First-principles data

Formula, Space group, Case, Functional, Remark, Result, measured
Sn5C4Ge, R3m, +0.75% biaxial strain in the (0001) plane, LDA, -, average DOS within approximately ±0.2 eV of the Fermi level 0.160 states/eV per atom, -
GaSc₂N₃, "Immm, no. 71", -, GGA-PBEsol, -, a 3.111 Å; lattice parameter b 4.467 Å; unit-cell edge length c 9.221 Å; mass density 5.226 g/cc; average distance from each atom to its closest neighbor 2.169 Å; minimum distance from Ga to its nearest neighbors 2.156 Å, -
ordered Hf₀.₅Zr₀.₅N, "P4/mmm, no. 123", "+3% (001) biaxial strain, out-of-plane dimension fixed", SevenNet-l3i5 (machine-learned potential), -, minimum optical phonon frequency ω_min at the Γ point (imaginary modes negative) 126.5 cm^-1, -
2H-gallium(III) arsenide, -, -, r²SCAN, -, C13 27.16 GPa; C33 174.8 GPa; C44 37.12 GPa; polycrystalline Poisson's ratio ν (Hill average) 0.236; Vickers hardness (empirical model) 7.042 GPa; longitudinal sound velocity vl (polycrystalline) 5.058 km s⁻¹, "GaAs (F-43m): Poisson's ratio = 0.24, longitudinal speed of sound = 5.2 km/s (293 K); GaAs (cubic, F-43m): Knoop hardness = 750 kgf/mm² (298 K)"
α-cristobalite germanium oxide, "P4₁2₁2, no. 92", -, SevenNet-l3i5 (machine-learned potential), -, cell volume per atom 16 Å³ per atom, GeO2 (P42/mnm): volume = 9.26 Å³/atom (diffraction)
anatase (titania), -, -, rigid-ion Morse (force field), -, elastic-constant Debye temperature TD 673.0 K, "TiO2 (phase not stated): Debye temperature = 760 K (calorimetric, low-temperature limit)"
In₃SbBi₂, "Pmm2, no. 25", -1% (001) biaxial strain, PBE+D3, doubtful, average DOS within approximately ±0.4 eV of the Fermi level 0.262 states/eV per atom; strain energy per atom 1.092 meV atom⁻¹, -
SnZrHf₂O₈, "P1, no. 1", -, GGA-PBEsol, -, electron effective mass 1.32 m0, -
Pb4MoWCr2O12, I4/mmm, -, HSEsol, not the ground state; doubtful, largest atomic spin magnetic moment 2.746 μB, -
MgCu₃PdV₃, "P4mm, no. 99", -2.4% (001) biaxial strain, GGA-PBEsol, -, strain energy per atom 7.875 meV atom⁻¹; average in-plane stress (σxx + σyy)/2 (tensile > 0) -4.155 GPa, -
TiSnBa₂O₆, "Amm2, no. 38", -1% (001) biaxial strain, GGA-PBEsol, -, cell volume per atom 13 Å³ per atom, -
ordered ScVGe₀.₅Si₀.₅, "P4mm, no. 99", -2% [100] uniaxial strain, PET-OMat-S (machine-learned potential), -, strain energy per atom -0.334 meV atom⁻¹; uniaxial normal stress (compression negative) 0.198 GPa, -
NaSbTe₂, "R3̄m, no. 166", +2.4% [0001] uniaxial strain, HSE06@PBE, -, calculated band-gap energy 1.2 eV, "unstrained NaSbTe2 (alloy, Fm-3m): band gap = 0.47 eV"
weberite-type TaY₃O₇, "C222₁, no. 20", "+2% strain along the [010] axis, no transverse cell relaxation", CHGNet 0.3.0 (machine-learned potential), -, strain energy per atom 3.944 meV atom⁻¹; uniaxial normal stress (compression negative) 4.541 GPa, -
BiSbSTe2, R3m, -, r2SCAN+rVV10, -, cell volume per atom 31 Å³ per atom, -
ordered Mg₀.₅Zn₀.₅Pt₃O₄, "Pm3̄, no. 200", -, MACE-MPA-0 (machine-learned potential), -, G_Hill 42.68 GPa; E_Hill 119.3 GPa; C11 262.5 GPa; C12 159.6 GPa; C44 37.67 GPa, -
WS2, -, sheet, r²SCAN, without LO-TO splitting, highest phonon wavenumber at q = 0 (without LO–TO splitting) 438 cm^-1, -
ordered TiGa₀.₅Al₀.₅, "Cmmm, no. 65", -, GGA-PBE, without LO-TO splitting, highest phonon wavenumber at q = 0 (without LO–TO splitting) 331 cm^-1, -
BeIBr, "Ima2, no. 46", -3.6% (001) biaxial strain, PBE+D3(BJ), -, strain energy per atom 6.416 meV atom⁻¹; average in-plane stress (σxx + σyy)/2 (tensile > 0) -0.994 GPa, -
Sn₃HfO₈, "P2/m, no. 10", +2.4% (001) biaxial strain, PET-MAD-S 1.6 (machine-learned potential), -, strain energy per atom 12.80 meV atom⁻¹; average in-plane stress (σxx + σyy)/2 (tensile > 0) 6.900 GPa, -
MgSiO3, Cm, -, MACE-MPA-0 (machine-learned potential), -, cell volume per atom 11 Å³ per atom, MgSiO3 (Pbca): volume = 10.40 Å³/atom (diffraction)
MoSe₂ (molybdenum diselenide), -, "2D slab, strained -1.5% along both in-plane axes", GGA-PBEsol, without LO-TO splitting, highest phonon wavenumber at q = 0 (without LO–TO splitting) 359 cm^-1, -
BeMg₂PAs, "P3m1, no. 156", -, GGA-PBE, -, minimum optical phonon frequency ω_min at the Γ point (imaginary modes negative) 113.1 cm^-1, -
InBN₂, "Pmn2₁, no. 31", -, GGA-PBEsol, -, hole effective mass (harmonic mean over directions) 0.559 m0, -